| crystal | space group | system | theory | remark | work function φ [eV] | measured |
|---|---|---|---|---|---|---|
| Fe<sub>6</sub>CoPd<sub>5</sub>(001) | Immm, no. 71 | d<sub>slab</sub> = 11.2 Å | DFT-r2SCAN | - | 4.47 | - |
| Hf2TiN | Immm | (100) surface, 11.3 Å film | HSE12s | - | 2.78 | - |
| elemental iron (Fe) | R-3m, no. 166 | (0001) facet, d<sub>slab</sub> = 19.3 Å | DFT-r2SCAN | - | 5.22 | Fe (α): work function = 4.5 eV (Richardson value, thermionic emission) |
| VPt3Zn2 | - | (110) film, about 8 Å thick ({110} on the underlying tetragonal axes) | DFT-PBEsol | - | 4.92 | - |
| SrNiAl<sub>2</sub>(11-20) | R-3m, no. 166 | d<sub>slab</sub> = 8.3 Å | DFT-r2SCAN | - | 3.49 | - |
| Ti4IrRh | P4/mmm | (110) surface, 8.6 Å film | MGGAC | - | 4.32 | - |
| TiGaAl(001) | I4<sub>1</sub>/amd, no. 141 | d<sub>slab</sub> = 6.0 Å | DFT-r2SCAN | - | 4.33 | - |
| zirconium monotelluride (ZrTe) | P4/nmm, no. 129 | ultrathin sheet, 2 ML | r2SCAN+D3(BJ) | - | 3.63 | - |
| Ni<sub>3</sub>Ga<sub>2</sub>Al(110) | P4/mmm, no. 123 | d<sub>slab</sub> = 4.0 Å | HSE12 | - | 4.82 | - |
| ordered Ta<sub>1.5</sub>Nb<sub>1.5</sub>Pt(10-10) | R32, no. 155 | d<sub>slab</sub> = 10.5 Å | DFT-PBEsol | - | 4.16 | - |
| BaAgSi(100) | Immm, no. 71 | d<sub>slab</sub> = 8.9 Å | HISS | - | 3.03 | - |
| gold (Au) | C2/m, no. 12 | (110) facet, d<sub>slab</sub> = 9.9 Å | rMS-RPBEl | doubtful | 5.14 | Au (fcc, Fm-3m): work function = 5.37 eV ((110) face) |
| CaCuBi(10-10) | P6<sub>3</sub>mc, no. 186 | d<sub>slab</sub> = 15.9 Å | DFT-PBEsol | - | 3.96 | - |
| IrCo<sub>2</sub>Ni | - | (11-20) thin film, thickness ~8 Å, Ru replacing the outermost Co atoms | DFT-r2SCAN | doubtful: this method may have relaxed the cell to another structure than the given one | 4.64 | - |
| Zr<sub>3</sub>RuZn<sub>2</sub>(10-10) | P-3m1, no. 164 | d<sub>slab</sub> = 4.0 Å | r2SCAN+SOC | - | 3.77 | - |
| Ag<sub>7</sub>Cu<sub>2</sub>(100) | C2/m, no. 12 | d<sub>slab</sub> = 13.0 Å | DFT-HSE06 | - | 3.97 | - |
| Mg<sub>3</sub>Y<sub>3</sub>Au<sub>2</sub>Cu(10-10) | P-62m, no. 189 | d<sub>slab</sub> = 19.6 Å | DFT-PBEsol | - | 3.31 | - |
| Sc3In2Se6 | C2/m | (010) surface, 5.8 Å film | DFT-PBEsol | - | 4.91 | - |
| Y<sub>3</sub>CuAl<sub>5</sub>(10-10) | P-62m, no. 189 | d<sub>slab</sub> = 6.0 Å | DFT-r2SCAN | - | 3.37 | - |
| Sc<sub>4</sub>Ga<sub>2</sub>O(100) | I4/mmm, no. 139 | d<sub>slab</sub> = 8.4 Å | DFT-PBEsol | - | 3.13 | - |
| trinickel aluminide (Ni<sub>3</sub>Al) | Pmmn, no. 59 | (001) facet, d<sub>slab</sub> = 8.6 Å | DFT (LDA) | - | 4.95 | - |
| BaCa<sub>2</sub>Au<sub>2</sub>(100) | I4/mmm, no. 139 | d<sub>slab</sub> = 4.8 Å | r2SCAN+SOC | - | 2.28 | - |
| Mn<sub>2</sub>FeGa(110) | Fm-3m, no. 225 | d<sub>slab</sub> = 4.1 Å | DFT-HSE06 | doubtful | 4.20 | - |
| Y<sub>3</sub>Sc<sub>2</sub>(001) | C2/c, no. 15 | d<sub>slab</sub> = 4.1 Å | HISS | - | 3.02 | - |
| Sr<sub>5</sub>MgIn<sub>4</sub> | - | (110) thin film, ~9 Å thick | DFT-PBEsol | - | 3.20 | - |
| RuSb | Pnma | (010) surface, 9.5 Å film | DFT-PBEsol | - | 4.58 | - |
| MnZrS<sub>3</sub>(001) | P2<sub>1</sub>/m, no. 11 | d<sub>slab</sub> = 14.4 Å | DFT (LDA) | - | 5.33 | - |
| Co<sub>2</sub>Ni<sub>3</sub>As<sub>2</sub> | - | (010) thin film, slab thickness of about 11 Å, indexed in the ordered cell, Co atoms nearest the surface replaced with Fe | DFT-HSE06 | doubtful | 3.44 | - |
| Heusler YPd<sub>2</sub>Sn(110) | - | d<sub>slab</sub> = 7.1 Å | WC | - | 3.41 | - |
| RhCoZnAl(110) | F-43m, no. 216 | d<sub>slab</sub> = 10.3 Å | DFT-HSE06 | - | 4.64 | - |
| Ta<sub>4</sub>W<sub>3</sub>Mo<sub>4</sub>(100) | C2/m, no. 12 | d<sub>slab</sub> = 14.3 Å | DFT (LDA) | - | 3.67 | - |
| BaYb2NiO5 | - | (100) film, about 7 Å thick | PBEsol+SOC | - | 2.31 | - |